Simulation summary

According to HSE06, UBa2O5 (space group No. 62) has a calculated least direct gap of 3.92 eV. According to HSE06, Hf3ZrO8 (space group P-1) has a calculated least direct gap of 5.58 eV. According to HSE06, Cu2Ge2Se3 (space group No. 199) has a calculated least direct gap of 1.25 eV. At the r²SCANh level, Ir2SrAs2 (space group No. 154) shows a calculated least direct gap of 0.60 eV, a calculated band gap with spin-orbit coupling of 0.47 eV, a density of 10.09 g/cm³ and an energy above competing phases of -36 meV/atom. According to HSE06, Ga3InSb3As (space group No. 31) has a calculated least direct gap of 0.49 eV and a density of 5.53 g/cm³. At the HSE06 level, Bi2O3 (space group No. 18) shows a calculated least direct gap of 3.26 eV. Experiment gives Bi2O3 (β, tetragonal, P-421c) a band gap of 2.58 eV. At the HSE06 level, Si3Se2S4 (space group Ibam) shows a calculated least direct gap of 3.18 eV and a calculated band gap with spin-orbit coupling of 3.09 eV. At the HSE06 level, Ag2MgSiS4 (space group I-4) shows a calculated least direct gap of 3.19 eV. At the HSE06 level, LaSe2 (space group No. 14) shows a calculated least direct gap of 1.28 eV, a calculated band gap with spin-orbit coupling of 0.75 eV, a density of 6.29 g/cm³ and an energy above competing phases of -5 meV/atom. As measured, LaSe2 (P21/c) has a band gap of 1.06 eV (film, optical transmission). According to HSE06+D3, Al3CsSb2Te2 (space group No. 119) has a calculated least direct gap of 1.82 eV, a calculated band gap with spin-orbit coupling of 1.57 eV, a density of 4.69 g/cm³ and an energy above competing phases of 24 meV/atom. According to HSE06, pyrite-type PtSb2 (space group Pa-3) has a calculated least direct gap of 0.32 eV and a calculated band gap with spin-orbit coupling of 0.12 eV. Measurements on it find a smallest direct gap of 0.4 eV and a band gap of 0.11 eV (10 K). According to HSE06, Sc3CuSiS7 (space group No. 148) has a calculated least direct gap of 2.32 eV. At the HSE06 level, CaGeO3 (space group No. 148) shows a calculated least direct gap of 6.15 eV. At the HSE06 level, TlPrTe2 (space group R-3m) (remark: 4f levels left out) shows a calculated least direct gap of 1.83 eV and a calculated band gap with spin-orbit coupling of 0.87 eV. According to HSE06, BiAs3O6 (space group No. 212) has a calculated least direct gap of 4.38 eV. According to r²SCANh, FrTaTeO6 (space group Imma) has a calculated least direct gap of 4.43 eV and a density of 7.59 g/cm³. At the HSE06 level, PdBaCl6 (space group No. 148) shows a calculated least direct gap of 2.45 eV and a calculated band gap with spin-orbit coupling of 2.40 eV. According to HSE06, HfBaLi2S4 (space group No. 121) has a calculated least direct gap of 4.05 eV. At the HSE06 level, SrSO4 (space group No. 63) shows a calculated least direct gap of 7.99 eV, a density of 3.45 g/cm³ and an energy above competing phases of -305 meV/atom. Measurements on SrSO4 (Pnma) find a density of 3.96 g/cm³ (288 to 298 K). At the r²SCAN level, LuAlO3 (space group Ia-3) shows a calculated least direct gap of 5.11 eV. According to HSE06, Hf3In3CuNa2S12 (space group No. 2) has a calculated least direct gap of 2.10 eV. At the HSE06 level, MgSe (space group Cmcm) shows a calculated least direct gap of 2.66 eV. When MgSe (zinc blende, F-43m) is measured, the band gap is 4.05 eV (300 K). At the HSE06 level, InAcO3 (space group No. 62) shows a calculated least direct gap of 3.96 eV and a density of 8.84 g/cm³. According to HSE06, MoSi2N4 (space group R3m) has a calculated least direct gap of 2.88 eV and a calculated band gap with spin-orbit coupling of 2.53 eV. When MoSi2N4 (P-6m2) is measured, the band gap is 1.94 eV (film, 2D layer grown by CVD).